Computed values

Task: estimate the PBE result for tetragonal CuPdSc2V2 [P4/mmm].
Answer: average DOS within approximately ±0.2 eV of the Fermi level 0.844 states/eV per atom

Q: What does PBEsol give for TaNbCN [Pmm2] (+2.4% biaxial strain in the (010) plane)?
A: The mean atomic volume is 11.3 Å^3/atom.

Q: What does rSCAN give for tetragonal AlBi2Br2Pd3 [I-4m2]?
A: The average DOS within approximately ±0.2 eV of the Fermi level is 0.295 states/eV per atom.

Task: estimate the MACE-MPA-0 (machine-learned potential) result for monoclinic Ni3Pd2PtSi3 [Pm] (+2% biaxial strain in the (001) plane).
Answer: E_strained − E_unstrained 4.808 meV atom⁻¹ and average in-plane normal stress (+ tensile, − compressive) 2.731 GPa

Q: What does HSE06@PBE give for a 2D form of PPbTe3?
A: The electron affinity χ is 3.78 eV.

Q: What does PBE give for tetragonal AsGa3N2 [I-4m2] (-4.5% biaxial strain in the (100) plane)?
A: The average DOS within approximately ±0.2 eV of the Fermi level is 0.120 states/eV per atom, the E_strained − E_unstrained is 45.31 meV atom⁻¹ and the average in-plane normal stress (+ tensile, − compressive) is -10.55 GPa.

Q: What does PET-OMAD-S (machine-learned potential) give for monoclinic HfN8Ti7 [P2/m]?
A: The bulk modulus B is 263 GPa.

Task: estimate the PBEsol+D3 result for orthorhombic LaSi2Zn2 [Imm2].
Answer: average DOS within approximately ±0.2 eV of the Fermi level 0.277 states/eV per atom

As measured, ZrO2 (tetragonal, P42/nmc) has a refractive index of 2.05 (film, visible region, approximate). As measured, unstrained ZrO2 (tetragonal, P42/nmc) has an electronic permittivity of 4.9 (orientation average).
Q: What does PBEsol give for ZrO2 [P42/nmc] (+3.6% uniaxial strain along [110])?
A: The lowest Γ-point phonon frequency excluding acoustic modes (imaginary reported as negative) is 66.50 cm-1, the mean electronic dielectric constant ε∞ is 5.627 and the long-wavelength refractive index n∞ averaged over polarisation directions is 2.372.

Q: What does rev-vdW-DF2 give for α-GeSe [Pnma] (-4.5% uniaxial strain along [001]) (remark: doubtful)?
A: The E_strained − E_unstrained is 2.980 meV atom⁻¹.

Measurements on CuTi (P4/mmm) at ambient pressure find a volume of 14.08 Å³/atom (diffraction).
Task: estimate the RPBE result for hexagonal CuTi [P-6m2] (at 10 GPa).
Answer: mean atomic volume 13.9 Å^3/atom

Task: estimate the PBEsol result for tetragonal Hf3O8Ti [P-4m2].
Answer: mass density 9.306 g/cm³, average nearest-neighbour interatomic distance 2.018 Å, lattice constant a 3.517 Å, c-axis length 10.26 Å and mean Ti-site bond distance (CN = 4) 1.980 Å